r2SCAN+rVV10 predicts that cubic HgIn2O4(100) (#227) has an electron affinity χ from a semilocal functional of 5.62 eV and a semi-local DFT ionization potential (IP) of 6.28 eV.
r2SCAN+rVV10 predicts that monoclinic GeIr2O6 (#12) has a volume per atom of 9.8 Å3/atom.
a hydrogen-like model (on r2SCAN+rVV10's band mass) gives Bi(Ge) in trigonal GeSb4Te7 (remark: a hydrogen-like estimate) a donor ionisation energy E_C − E_D calculated with HSE06 of 0.00 eV and a HSE06 ionization energy of the deepest defect level, measured from the nearer band edge of 0.00 eV.
r²SCAN gives ilmenite NaSbO3 an E_form of -1.79 eV atom⁻¹.
r²SCAN predicts that rhombohedral Ti11HgB24 (#166) has a calculated density of 5.19 g/cm3, a decomposition energy (negative if stable) of 149 meV atom⁻¹, a cohesive energy E_c of 6.44 eV atom⁻¹ and a DOS at the Fermi level of 0.11 per eV per atom.
r²SCAN gives the (321) surface of YMn7O12 (Im-3) a γ_surf of 1.30 J m-2.
r²SCAN gives tetragonal YAgTe2(001) (#113) (remark: on (001), next to Ag, Te and Y) a H2 dissociation barrier relative to the adsorbed molecule at the r2SCAN level of 1.66 eV, a ΔE‡_diss from H2(g) (r²SCAN) of 1.532 eV, an E_ads(dissociated H2, adjacent fragments, r2SCAN) of 1.39 eV and a TS energy for H2 bond scission calculated with the r2SCAN meta-GGA of 1.53 eV.
r²SCAN predicts that trigonal Ti3MoIr2(10-12) (#164) has a γ_surf of 2.78 J m-2.
r²SCAN predicts that the (112) surface of CeNi2As2 (P4/nmm) has an O adsorption energy (r2SCAN) of -1.00 eV, a C adsorption energy (r2SCAN) of 2.18 eV and an E_ads(C) − E_ads(O) (r2SCAN) of 3.182 eV.
r²SCAN gives hexagonal Dy2MnIr3(10-10) (#194) a γ_surf of 2.04 J m-2.
r2SCAN+rVV10 gives tetragonal BeSiSb2 (#122) a volume per atom of 24.3 Å3/atom.
r²SCAN gives tetragonal Pd7SnP2 (#139) an E_form of -0.52 eV atom⁻¹.
HSE predicts that B1 CaPo has a theoretical direct gap E_g^dir of 2.41 eV and a bandgap calculated with spin–orbit coupling (SOC) of 1.26 eV.
r2SCAN+rVV10 predicts that triclinic Au(SO3)Br (#2) has a total magnetic moment per atom of 0.00 μ_B/atom.
r²SCAN gives the (011) surface of Mn2Pd3 (Cmmm) a γ_surf of 1.77 J m-2.
r2SCAN+rVV10 gives tetragonal CdZnSn2As4(101) (#82) a γ_surf of 0.78 J m-2.
r2SCANh gives Magnéli phase V5O9 a theoretical direct gap E_g^dir of 0.96 eV, a calculated density of 4.70 g/cm3 and a decomposition energy (negative if stable) of -3 meV atom⁻¹. In the lab, it shows a band gap of 0.2 eV.
HSE06+D3 gives orthorhombic CuInSnS3 (#36) a total magnetic moment per atom of 0.00 μ_B/atom.
derived from HSE06+D3, and from the study of doping limits (r2SCAN, against HSE06's band edges) gives orthorhombic NaGe2N3 (#36) a Fermi energy range ΔE_F between the two doping limits of 3.65 eV.
the study of adsorption in HSE06+D4 (starting from r2SCAN's structures) predicts that rhombohedral TiCrC2(10-14) (#166) has an O adsorption energy (HSE06+D4) of -0.166 eV.
r²SCAN predicts that tetragonal Ti2ReB2 (#127) has a calculated density of 9.07 g/cm3, a decomposition energy (negative if stable) of -46 meV atom⁻¹, a cohesive energy E_c of 6.72 eV atom⁻¹ and a DOS at the Fermi level of 0.21 per eV per atom.
r²SCAN gives Cu6NbO8 (I422) an E_form of -1.12 eV atom⁻¹.
r2SCAN+rVV10 predicts that orthorhombic BaB2Se6 (#64) has a volume per atom of 24.8 Å3/atom. In experiments on it, the volume is 24.85 Å³/atom (diffraction).
r²SCAN predicts that orthorhombic Mo2RuB2(031) (#58) has a γ_surf of 2.85 J m-2.
r²SCAN gives WRh (Pmma) a G of 151 GPa and a Young's modulus of elasticity of 390 GPa.
r²SCAN predicts that hexagonal Sc2In(11-20) (#194) has a workfunction of 3.81 eV.
r2SCAN+rVV10 predicts that monoclinic K8Pb3SnCl16 (#12) has a volume per atom of 30.4 Å3/atom.
GGA-PBEsol gives orthorhombic Zr3GaC(023) (#63) a γ_surf of 2.06 J m-2.
r²SCAN gives tetragonal Zr3Tc2Ag (#123) a bulk modulus B_0 of 140 GPa.
r2SCAN+rVV10 predicts that tetragonal Ca8P5Se (#82) has a bulk modulus B_0 of 54 GPa.
r²SCAN gives Ti47AgIn16 (Cm) a volume per atom of 18.3 Å3/atom.
r2SCAN+rVV10 gives monoclinic KNa3Al4Se6 (#12) a total magnetic moment per atom of 0.00 μ_B/atom.